SCAN+rVV10 run on MnTe2 [P-3m1] finished: average volume per atom = 26 A^3/atom; vs experiment: MnTe2 (Pa-3): volume 27.89 Å³/atom (diffraction)
GGA-PBEsol run on SrPdH6 [R-3m] (remark: without LO-TO splitting) finished: highest-frequency Γ mode without LO–TO splitting = 1971 1/cm
HSE run on cesium hydride (CsH) [Pm-3m], +1% biaxial strain in the (111) plane finished: calculated smallest direct gap = 3.590 eV; vs experiment: CsH (Fm-3m): band gap 4.4 eV (at zero pressure)
r²SCAN run on NbRu2Pt [P4/mmm] finished: average DOS within approximately ±0.2 eV of the Fermi level = 0.729 states/eV per atom, average v_F = 4.828 10⁵ m/s